{"formula": "InGaZnO4", "sg": "R3m", "case": "+1% uniaxial strain along [0001]", "xc": "r2SCAN+D4", "energy relative to the unstrained cell [meV/atom]": 0.702, "uniaxial stress, positive in tension [GPa]": 1.960}
{"formula": "YRhTe", "sg": "F-43m", "xc": "DFT (PBEsol)", "hole mass (harmonic mean over directions) [m_e]": 0.150, "shear modulus (Hill average) [GPa]": 50.88, "Young's modulus (Hill average) [GPa]": 132.4, "elastic constant C11 [GPa]": 184.2, "elastic constant C12 [GPa]": 74.21}
{"formula": "In2SnO5", "sg": "Cmcm", "xc": "r2SCAN meta-GGA", "calculated smallest direct gap [eV]": 2.070}
{"formula": "Ga5AlP4Sb2", "sg": "Pmm2", "xc": "MACE-MPA-0 (machine-learned potential)", "remark": "without LO-TO splitting", "highest zone-center phonon frequency [cm⁻¹]": 393}
{"formula": "CsHO", "sg": "Cmc2_1", "xc": "r2SCAN+D3(BJ)", "mean electronic relative permittivity": 2.771, "long-wavelength refractive index (mean over directions)": 1.665}
{"formula": "HfMoC", "sg": "P31m", "xc": "SCAN", "remark": "doubtful: it includes the strain energy of another functional's geometry", "formation energy [eV per atom]": -0.49}
{"formula": "MgCd2SeTe2", "sg": "Cm", "case": "under 4 GPa", "xc": "r2SCAN meta-GGA", "calculated smallest direct gap [eV]": 1.781}
{"formula": "CdHgZn2Te4", "sg": "Cm", "case": "+2% uniaxial strain parallel to [100]", "xc": "Stillinger-Weber (force field)", "remark": "without LO-TO splitting", "highest zone-center phonon frequency [cm⁻¹]": 265}
{"formula": "Pt4In7Sn", "sg": "P-43m", "xc": "DFT (PBEsol)", "remark": "doubtful", "density of states within about 0.4 eV of the Fermi level [states/eV per atom]": 0.394, "energy of mixing from PtSn2 and PtIn2 in the Fm-3m structure [meV/atom]": -4.009}
{"formula": "Au2InGaS4", "sg": "I-4", "case": "lattice fixed to that of Ag2InGaS4", "xc": "r2SCAN meta-GGA", "remark": "without LO-TO splitting", "highest zone-center phonon frequency [cm⁻¹]": 328}
{"formula": "SnGe5S2Te4", "sg": "Cm", "xc": "PET-OMAD-S (machine-learned potential)", "lowest optical phonon at the zone centre (negative if imaginary) [cm⁻¹]": 42.59}
{"formula": "SnO2", "sg": "C2/m", "xc": "r2SCAN meta-GGA", "volume [Å³ per atom]": 14.0, "experiment": "SnO2 (P42/mnm): volume = 11.91 Å³/atom (diffraction)"}
{"formula": "Ta4VCN4", "sg": "P3m1", "xc": "MACE-MPA-0 (machine-learned potential)", "elastic constant C44 [GPa]": 68.44, "Poisson's ratio (Hill average)": 0.339, "longitudinal speed of sound in a polycrystal [km/s]": 6.175, "transverse speed of sound in a polycrystal [km/s]": 3.050, "elastic Debye temperature [K]": 463.8}
{"formula": "ilmenite-type MnNiO3", "case": "biaxially strained by -2% in the (0001) plane", "xc": "r2SCAN meta-GGA", "volume [Å³ per atom]": 9.1}
{"formula": "Sc3AuIn2", "sg": "P4/mmm", "xc": "DFT (PBEsol)", "formation energy [eV per atom]": -0.60}
{"formula": "Ti2Sn3C5", "sg": "R3m", "xc": "SCAN+rVV10", "remark": "doubtful: it includes the strain energy of another functional's geometry", "formation energy [eV per atom]": 0.33}